HSE06 predicts that demicheleite-(I) (bismuth sulfoiodide) has a calculated lowest direct bandgap of 2.59 eV. In experiments on BiSI (Pnma), the smallest direct gap is 1.63 eV (room-temperature photoluminescence peak).

r2SCAN+rVV10 gives trigonal Sn4Ta2O9 (P3m1, no. 156) a calculated lowest direct bandgap of 2.52 eV.

r2SCAN+U+rVV10 gives rhombohedral VReF6 (R-3, no. 148) a calculated lowest direct bandgap of 1.37 eV.

HSEsol gives K3Zr2Cl9 (P63/m) a calculated lowest direct bandgap of 1.78 eV, a volumetric mass density of 2.56 g/cm3 and an energy above the convex hull of competing phases of 28 meV per atom.

r2SCAN predicts that cubic Cs3RhF6 (Fm-3m, no. 225) has a calculated lowest direct bandgap of 2.87 eV.

HSEsol gives trigonal BaPb2F6 (P31c, no. 159) a calculated lowest direct bandgap of 6.14 eV, a calculated SOC-corrected band gap of 5.24 eV, a volumetric mass density of 7.63 g/cm3 and an energy above the convex hull of competing phases of 26 meV per atom.

HSE06 predicts that trigonal SrMg2FeH8 (P-3m1, no. 164) has a calculated lowest direct bandgap of 3.97 eV.

r2SCAN0 gives beta-Na2ThF6 a calculated lowest direct bandgap of 10.53 eV, a volumetric mass density of 5.62 g/cm3 and an energy above the convex hull of competing phases of -31 meV per atom.

r2SCAN gives Fe3ScO6 (Pna21) a calculated lowest direct bandgap of 1.42 eV.

HSE06 gives tetragonal mercury selenide (P4, no. 75) a calculated lowest direct bandgap of 2.57 eV. When HgSe (F-43m) is measured, the band gap is 0.0 eV (zero-gap material).

HSE06 predicts that orthorhombic germanium difluoride (Pnma, no. 62) has a calculated lowest direct bandgap of 5.64 eV.

HSE06 gives Li4SeO5 (C2/c) a calculated lowest direct bandgap of 5.10 eV, a volumetric mass density of 3.22 g/cm3 and an energy above the convex hull of competing phases of -20 meV per atom.

r2SCAN predicts that Na2CoO3 (Cmme) has a calculated lowest direct bandgap of 1.28 eV.